First-principles data

[rev-vdW-DF2] NiCO3 [R-3c]: formation energy per atom = -1.21 eV per atom; vs experiment: formation enthalpy -696.2 kJ/mol, or -1.443 eV/atom (hexagonal, 298 K)
[GGA-PBEsol] Bi12SiO20 [I23]: bulk modulus B = 63 GPa; vs experiment: bulk modulus 63 GPa (powder, synchrotron X-ray diffraction under pressure)